Computed values

With r2SCAN, we obtain for LiTaNb2N4 in No. 58 a V/N of 10.1 A^3/atom. As measured, CoV2O6 (C2) has a volume of 11.12 Å³/atom (diffraction). With r²SCAN+U, we obtain for CoV2O6 in No. 2 a V/N of 14.7 A^3/atom. With PBE, we obtain for Ti4MoAl3 in No. 166 a V/N of 16.1 A^3/atom. Calculations on NiV5N4 in No. 187 with PBE yield a modulus of rigidity of 108 GPa and a modulus of elasticity of 287 GPa. Calculations on pseudobrookite Ga2TiO5 with r2SCAN yield a crystal density of 5.00 g/cm³, a formation energy ΔEcp relative to the most competing phases of 43 meV per atom and an energy of cohesion of 5.58 eV/atom. Calculations on Cs2NiSb2 in No. 51 with HSE06 yield a computed minimum direct band gap of 1.44 eV. With r2SCAN, we obtain for MnGa3 in Pm-3m a maximum atomic magnetic moment μ_max of 3.87 Bohr magnetons, a saturation magnetization of 0.70 T, a magnitude of the spin polarization at the Fermi level of 7 % and an energy of the lowest non-ferromagnetic order relative to the ferromagnetic state of 15.3 meV per magnetic atom. Calculations on BaMn2F6 in No. 12 with r²SCAN+U yield a formation enthalpy of -3.34 eV/atom. Calculations on YZrO2N in Pna21 with r2SCAN yield a formation enthalpy of -3.07 eV/atom. With r2SCAN, we obtain for LiPdF4 in No. 109 a magnetic moment of 0.00 Bohr magnetons per atom. Calculations on Cs3(OH)3·2H2O in No. 6 with r²SCAN+rVV10 yield a formation enthalpy of -1.36 eV/atom. Calculations on TaWNi2B2 in P21/m with PBE yield a crystal density of 13.00 g/cm³, a formation energy ΔEcp relative to the most competing phases of 16 meV per atom, an energy of cohesion of 6.92 eV/atom and a density of states at the Fermi energy of 0.53 per eV per atom. With r²SCAN+D4, we obtain for VCl5 in No. 12 a V/N of 24.4 A^3/atom. Calculations on AgSbP2S6 in No. 163 with PBEsol, on the structure from r²SCAN+rVV10, of the electrons alone yield a n_PBEsol of 2.891 and a birefringence Δn calculated with PBEsol of 0.806. With PBE, we obtain for Be3BN3 in No. 194 a crystal density of 2.44 g/cm³, a formation energy ΔEcp relative to the most competing phases of 187 meV per atom and an energy of cohesion of 5.68 eV/atom. As measured, KInSe2 (C2/c) has a volume of 31.17 Å³/atom (diffraction). With r2SCAN, we obtain for KInSe2 in No. 166 a V/N of 27.4 A^3/atom. With PET-MAD, we obtain for Cu7S8 in No. 166 (temperature: 800) an average linear CTE (300–800 K, MD with a universal MLIP) of 14.5 ppm/K and a difference between the highest and lowest axial thermal expansion coefficients over 300–800 K from molecular dynamics with a universal machine-learning potential of 0.8 ppm/K. Calculations on CuCoF6 in C2 with r²SCAN+U yield a maximum atomic magnetic moment μ_max of 3.07 Bohr magnetons, a saturation magnetization of 0.27 T and an energy of the lowest non-ferromagnetic order relative to the ferromagnetic state of -150 meV per magnetic atom. With r2SCAN, we obtain for CuFe3O6 in No. 5 a magnetic moment of 0.10 Bohr magnetons per atom. Calculations on BaSc2OF6 in Cmmm with HSE06 yield a computed minimum direct band gap of 6.70 eV. Calculations on NaSrOsTcO6 in No. 4 with r2SCAN yield a magnetic moment of 0.00 Bohr magnetons per atom. With HSE06, we obtain for Ta3Rh2IrSn3 in Imm2 a computed bandgap energy of 1.66 eV. Calculations on Th6O6Te5Cl2 in No. 107 with r²SCAN+rVV10 yield a formation enthalpy of -2.97 eV/atom. Calculations on HfPtGe in No. 62 with r2SCAN yield a computed bandgap energy of 0.00 eV. Calculations on CrCl2 in No. 58 with r²SCAN+U yield a current spin polarization P (maximized over direction) of 0.0 %, a maximum altermagnetic splitting ΔE_max of 0.00 eV, an average AM spin splitting of 0.000 eV and an energy gain of the most stable altermagnetic configuration over the lowest non-altermagnetic one of -8.6 meV per magnetic atom. Experimentally, Rb2Se3 (Cmc21) has a volume of 34.02 Å³/atom (diffraction). Calculations on Rb2Se3 in Cmc21 with PBE yield a V/N of 35.7 A^3/atom. Calculations on CsHgSb in No. 194 with HSEsol yield a formation enthalpy of -0.46 eV/atom. Measurements on Tb2PtAl6Si4 (R-3m) find a volume of 19.55 Å³/atom (293 K, diffraction). Calculations on Tb2PtAl6Si4 in No. 166 with PBE yield a V/N of 19.7 A^3/atom. With r2SCAN, we obtain for NiSe in P63/mmc a V/N of 16.2 A^3/atom. Calculations on In2Se2S in No. 109 with HSEsol yield a formation enthalpy of -0.61 eV/atom. Calculations on Hf3Ti3Sb2As in No. 189 with r2SCAN (remark: the magnetic order is undecided) yield a magnetic moment of 0.10 Bohr magnetons per atom. Calculations on Hf3Ti2Os3 in No. 193 with r2SCAN yield a V/N of 17.3 A^3/atom.